First-principles data

When Ni4Sr3BaSi4 (I4mm) (pressurized to 4 GPa) is calculated with N12, the DOS near E_F (about ±0.4 eV) is 0.688 states/eV per atom.

When half-Heusler FeTaSb (F-43m) (under biaxial strain of +0.8% in the (111) plane) is calculated with DFT (LDA), the calculated band-gap energy is 0.83 eV. In the lab, unstrained FeTaSb (F-43m) shows a band gap of 0.53 eV (room-temperature FTIR reflectance).